Computed values

According to r2SCAN+rVV10, triclinic C16H10AgClN4O6 [P-1, triclinic] has a calculated smallest direct band-gap energy Eg,dir of 2.52 eV.
According to HSE06, monoclinic TiV3O9 [Cc, monoclinic] has a calculated smallest direct band-gap energy Eg,dir of 1.59 eV.
According to HSE06, rhombohedral Ba2HfTaS6 [R-3m, rhombohedral] has a calculated smallest direct band-gap energy Eg,dir of 0.50 eV, a calculated band gap with SOC of 0.14 eV and a calculated direct gap Eg,dir with spin-orbit coupling included of 0.50 eV.
According to HSE06, CsCo2InCl8 [R-3] has a calculated smallest direct band-gap energy Eg,dir of 3.76 eV.
At the HSE06 level, tetragonal KAlF4 (potassium tetrafluoroaluminate) [P4/mbm, tetragonal] shows a calculated smallest direct band-gap energy Eg,dir of 9.57 eV and a calculated band gap with SOC of 9.54 eV.
At the HSE06 level, CrAmI6 [C2/m] shows a calculated smallest direct band-gap energy Eg,dir of 1.45 eV.
At the HSE06 level, Li3CrO4 [Pc] shows a calculated smallest direct band-gap energy Eg,dir of 2.52 eV.
At the HSE06 level, cubic Mg3ZnTe4 [P-43m, cubic] shows a calculated smallest direct band-gap energy Eg,dir of 2.82 eV, a calculated band gap with SOC of 2.53 eV and a calculated direct gap Eg,dir with spin-orbit coupling included of 2.53 eV.
According to HSE06, orthorhombic CoTe2O5 [Pbcn, orthorhombic] has a calculated smallest direct band-gap energy Eg,dir of 3.15 eV and a calculated band gap with SOC of 3.10 eV.
At the HSE06 level, UO2 [Fm-3m] shows a calculated smallest direct band-gap energy Eg,dir of 2.47 eV. As measured, UO2 (Fm-3m) has a band gap of 2.3 eV.
At the r2SCAN level, monoclinic NaTaS6 [Cc, monoclinic] shows a calculated smallest direct band-gap energy Eg,dir of 2.20 eV and a calculated band gap with SOC of 2.09 eV.
According to HSE06, tetragonal AgCuMnF6 [P42nm, tetragonal] has a calculated smallest direct band-gap energy Eg,dir of 1.49 eV.
According to HSE06, Y2CBr2 [P-3m1] has a calculated smallest direct band-gap energy Eg,dir of 1.65 eV and a calculated band gap with SOC of 1.50 eV.
According to HSE06, tetragonal TaO2 (tantalum dioxide) [I41/a, tetragonal] has a calculated smallest direct band-gap energy Eg,dir of 1.60 eV, a calculated band gap with SOC of 1.32 eV and a calculated direct gap Eg,dir with spin-orbit coupling included of 1.58 eV. In experiments on TaO2 (P42/mnm), the band gap is 0.3 eV (film, spectroscopic ellipsometry).
According to HSE06, Rb3Bi2ScSe6 [C2/m] has a calculated smallest direct band-gap energy Eg,dir of 2.30 eV, a calculated band gap with SOC of 1.69 eV and a calculated direct gap Eg,dir with spin-orbit coupling included of 1.76 eV.
At the r2SCAN+rVV10 level, orthorhombic IOF3 (iodosyl trifluoride) [P212121, orthorhombic] shows a calculated smallest direct band-gap energy Eg,dir of 4.02 eV and a calculated band gap with SOC of 3.65 eV.
At the HSE06 level, triclinic C14H14N2O [P-1, triclinic] shows a calculated smallest direct band-gap energy Eg,dir of 2.87 eV and a calculated band gap with SOC of 2.83 eV.
At the HSE06 level, C22H34Co2N2O20 [P-1] shows a calculated smallest direct band-gap energy Eg,dir of 3.78 eV.
According to r2SCAN+rVV10, monoclinic Na3HBrCl [P21/m, monoclinic] has a calculated smallest direct band-gap energy Eg,dir of 3.08 eV.
At the HSE06 level, BeCr2Se4 [Fd-3m] shows a calculated smallest direct band-gap energy Eg,dir of 1.81 eV.
According to r2SCAN+rVV10, trigonal Ba3(SH)4S [P-3m1, trigonal] has a calculated smallest direct band-gap energy Eg,dir of 3.32 eV.
According to r2SCAN+rVV10, tetragonal CaIn2Te4 [I422, tetragonal] has a calculated smallest direct band-gap energy Eg,dir of 1.21 eV and a calculated band gap with SOC of 0.85 eV.
At the HSE06 level, monoclinic C2H5LiS (lithium ethanethiolate) [P21/c, monoclinic] shows a calculated smallest direct band-gap energy Eg,dir of 4.65 eV and a calculated band gap with SOC of 4.48 eV.
At the HSE06 level, orthorhombic C4H2O3 [P212121, orthorhombic] shows a calculated smallest direct band-gap energy Eg,dir of 4.40 eV and a calculated band gap with SOC of 4.33 eV.
At the HSE06 level, orthorhombic MnTa2O6 (manganese tantalate) [Pbcn, orthorhombic] shows a calculated smallest direct band-gap energy Eg,dir of 4.14 eV and a calculated band gap with SOC of 4.11 eV.
According to HSE06, triclinic C2H8ONI [P-1, triclinic] has a calculated smallest direct band-gap energy Eg,dir of 5.32 eV, a calculated band gap with SOC of 5.11 eV and a calculated direct gap Eg,dir with spin-orbit coupling included of 5.11 eV.
At the HSE06 level, C24H32N2NiO10 [P-1] shows a calculated smallest direct band-gap energy Eg,dir of 3.58 eV.
At the HSE06 level, orthorhombic PbVO2(SeO3)F [Pbca, orthorhombic] shows a calculated smallest direct band-gap energy Eg,dir of 4.05 eV, a calculated band gap with SOC of 4.00 eV and a calculated direct gap Eg,dir with spin-orbit coupling included of 4.00 eV. As measured, PbVO2(SeO3)F (orthorhombic) has a band gap of 2.69 eV.
At the HSE06 level, Rb2Mg(SO4)2·6H2O [P21/c] shows a calculated smallest direct band-gap energy Eg,dir of 7.05 eV and a calculated band gap with SOC of 7.05 eV.
At the HSE06 level, CaPtH2F8 [C2/m] shows a calculated smallest direct band-gap energy Eg,dir of 4.95 eV, a calculated band gap with SOC of 4.72 eV and a calculated direct gap Eg,dir with spin-orbit coupling included of 4.72 eV.
According to HSE06, tetragonal Bi2ZnO4 [P42/mbc, tetragonal] has a calculated smallest direct band-gap energy Eg,dir of 3.58 eV, a calculated band gap with SOC of 3.44 eV and a calculated direct gap Eg,dir with spin-orbit coupling included of 3.44 eV.
According to HSE06, C17H13ClN2O [P-1] has a calculated smallest direct band-gap energy Eg,dir of 3.34 eV and a calculated band gap with SOC of 3.23 eV.